crystal & symmetry & system & experiment & theory & remark & result \\
\hline
LiKSeO3 & Cc, #9 & - & - & DFT-r2SCAN & - & volume 17 Å³ per atom \\
RhCeSb & P63mc, #186 & - & - & DFT-r2SCAN & - & largest atomic moment 0.69 μB; magnetisation 0.00 T; size of the spin polarisation at Fermi level 0.0 %; lead of parallel spins over the best other order -7.3 meV per magnetic atom \\
BiLiTe2 & I41/amd, #141 & - & - & rev-vdW-DF2 & - & net moment 0.0 μB per atom \\
LiNH2 (lithium amide) & I-4, #82 & - & - & the Bethe-Salpeter equation (on r²SCAN's bands) & - & binding energy of the lowest singlet exciton by the Bethe-Salpeter equation 1.180 eV; height of the first bright exciton above the lowest singlet 0.000 meV; separation of the lowest singlet from the first that isn't dark 0.000 meV; total oscillator strength of the first bright exciton 1.64 per nm³; best-polarised oscillator strength of the first bright exciton 2.5 per nm³; height of the lowest singlet exciton above the lowest triplet 296.2 meV \\
PbCaPoTe & P4/mmm, #123 & - & - & r²SCAN, of the electrons alone, at long wavelengths & - & birefringence 0.756; refractive index 4.093 \\
PbBiO2I (lead bismuth oxyiodide) & Cmcm, #63 & - & - & r²SCAN, quasi-harmonic to first order & - & mean linear thermal expansion at 300 K by r2SCAN 19.7 10⁻⁶/K; mean Grüneisen parameter at 300 K by r2SCAN 1.46 \\
GaZnLaO4 & I-4, #82 & - & - & DFT-r2SCAN & - & electronic permittivity 3.91; lowest optical vibration at Γ 135 cm⁻¹; highest vibration at Γ, with the longitudinal shift 704 cm⁻¹; mean frequency of the polar vibrations 174 cm⁻¹ \\
TaNaOCl4 & C2, #5 & - & - & r²SCAN+rVV10 & without LO-TO splitting & top optical phonon 519 cm⁻¹ \\
K3RhAs & P4/nmm & - & - & DFT-r2SCAN & - & energy of formation -0.3 eV per atom \\
BaB2S4 & Cccm, #66 & temperature: 300 & - & Boltzmann equation in PET-MAD, on a structure that the potential relaxed and DFT didn't & - & share of the lattice thermal conductivity that is tunnelling between modes at 300 K by the Boltzmann equation in a learned potential 2 %; share of the heat-carrying phonons' scattering that is by four-phonon collisions at 300 K by the Boltzmann equation in a learned potential 4 %; free path beyond which half of the heat is carried at 300 K by the Boltzmann equation in a learned potential 25.6 nm \\
NbCsN2 & I-42d, #122 & - & - & DFT-r2SCAN & - & energy of formation -1.0 eV per atom \\
AcTe2 & P4/nmm & - & - & r²SCAN+rVV10 & - & energy of formation -1.7 eV per atom \\
MnMgSeS & Pmm2, #25 & - & - & DFT-r2SCAN & - & density 3.32 g/cm³; energy above competing phases 26 meV/atom; cohesive energy 3.89 eV/atom \\
TiAg2Cs2S4 & P42/mcm, #132 & - & volume 27.35 Å³/atom (153 K, diffraction) & r²SCAN+rVV10 & - & volume 27 Å³ per atom \\
Na3BO3 (sodium orthoborate) & Imm2, #44 & - & - & DFT-r2SCAN & - & density 2.45 g/cm³; cohesive energy 4.68 eV/atom \\
KH4Cl5 & I-42m & - & - & DFT-HSE06 & - & theoretical least direct gap 6.97 eV \\
DyBO3 (dysprosium borate) & P212121, #19 & - & - & DFT-HSE06 & 4f levels left out & theoretical least direct gap 6.97 eV \\
LiScS2 & R-3m & - & - & DFT-r2SCAN & - & density 2.69 g/cm³; energy above competing phases -84 meV/atom; cohesive energy 4.90 eV/atom \\
CrSeCl & Pmmn, #59 & - & - & DFT-r2SCAN & - & density-of-states mass of the holes 0.87 mₑ; holes' distance to the next band at their edge 0.30 eV; holes' least distance to the next band, among the states near their edge 0.25 eV \\
AgYBaS3 & C2/m, #12 & - & - & r²SCAN with independent particles and HSE06's gap, where absorption reaches 1 per μm & 0.77 eV above the gap & photon energy at which absorption reaches 1 per μm 2.64 eV \\
SrLiHF2 & P4/mmm, #123 & - & - & DFT-r2SCAN & - & net moment 0.0 μB per atom \\
Heusler AlZrCu2 & Fm-3m, #225 & - & - & anisotropic Eliashberg theory in PBEsol & - & superconducting temperature by anisotropic Eliashberg theory 0.1 K \\
Pd2Y3 & R-3, #148 & - & - & r²SCAN, from the Fermi surface & - & mean plasma frequency 1.85 eV \\
CaNaSbTe3 & Imm2, #44 & - & - & GW (G0W0 from r²SCAN) & - & theoretical band gap 0.4 eV \\
Na2Ti6O13 (sodium hexatitanate) & C2/m, #12 & - & - & DFT-HSE06 & without LO-TO splitting & top optical phonon 978 cm⁻¹ \\
BaCN2 (barium cyanamide) & R-3m, #166 & - & - & DFT-r2SCAN & - & electronic permittivity by r2SCAN 3.10 \\
B2 RhY & - & - & volume 19.77 Å³/atom (diffraction) & DFT-r2SCAN & - & volume 20 Å³ per atom \\
Cu3Ac2NaO6 & C2/m, #12 & - & - & r²SCAN+rVV10 & - & energy of formation -2.0 eV per atom \\
GaPd & Pm-3m, #221 & - & - & DFT-r2SCAN & - & mean absorption of a small sphere in water from 700 to 1350 nm 3.8 μm² per μm³; mean absorption of a small sphere in water from 400 to 700 nm 25.9 μm² per μm³ \\
ZnCu14B22O33 & Cm, #8 & - & - & DFT-r2SCAN & - & volume 11 Å³ per atom \\
TiCs2As2O6 & R-3m, #166 & - & - & DFT-HSE06 & - & theoretical band gap 3.2 eV \\
In2BaP & P4/nmm, #129 & - & - & DFT-r2SCAN & - & energy of formation -0.7 eV per atom \\